Computed values

When Cs2Li4BiSb (No. 25) is calculated with DFT-HSE06, the cell volume per atom is 32.7 Å^3/atom.
When Mn2PtSn (No. 216) is calculated with optPBE-vdW (remark: not the ground state), the cell volume per atom is 16.1 Å^3/atom.
We ran rVV10 on TiSnPtSe6 (No. 156) ((0001)-plane biaxial strain: +2.4%) and found that its cell volume per atom is 24.4 Å^3/atom.
We ran DFT-HSE06 on Ca4CoCuAg2N2 (No. 139) and found that its cell volume per atom is 19.0 Å^3/atom.
When Cd6ZnS7 (No. 160) is calculated with PET-MAD-S 1.6 (machine-learned potential), the cell volume per atom is 24.5 Å^3/atom.
We ran DFT-PBEsol on GaAlN2 (No. 123) ((100)-plane biaxial strain: -1%) and found that its cell volume per atom is 8.7 Å^3/atom.
We ran r2SCAN+D3(BJ) on ZnCdO2 (No. 115) and found that its cell volume per atom is 13.8 Å^3/atom.
We ran MS-B86bl on HfZrO4 (No. 119) (at p = 10 GPa) and found that its cell volume per atom is 13.6 Å^3/atom.
When Sr3LaO4 (No. 12) is calculated with SOGGA, the cell volume per atom is 16.6 Å^3/atom.
We ran DFT-PBEsol on In2GaAlSb3As (No. 1) ((001)-plane biaxial strain: +2%) and found that its cell volume per atom is 30.4 Å^3/atom.
When face-centered cubic Pt is calculated with r2SCAN+rVV10, the cell volume per atom is 15.2 Å^3/atom. When it is measured, the volume is 15.08 Å³/atom (diffraction).
We ran DFT-PBEsol on SnSi3 (No. 164) (at p = 4.5 GPa) and found that its cell volume per atom is 22.0 Å^3/atom.